Calculated properties

crystal, symmetry, functional, remark, atomic volume [Å³/atom], lab value
cerussite (PbCO3), Pnma, MACE-MPA-0 (machine-learned potential), -, 14.4, volume 13.54 Å³/atom (diffraction)
InGaO3, "R32, #155", r2SCAN, -, 11.2, InGaO3 (P63/mmc): volume 11.42 Å³/atom (diffraction)
ordered W0.5Mo0.5Si2, "Pmmn, #59", PET-OMat-S (machine-learned potential), -, 13.6, -
BaSrTiSnO6, "I-4, #82", PBEsol, -, 13.0, -
CaZnO2, "R-3m, #166", PET-MAD-S 1.6 (machine-learned potential), -, 11.6, -
TiGeO4, "Cmmm, #65", r2SCAN, -, 9.9, -
CrFeBr6, "R3, #146", rev-vdW-DF2, not the ground state, 26.7, -
Ni2PtFe3, "C2/m, #12", PBE, -, 12.3, -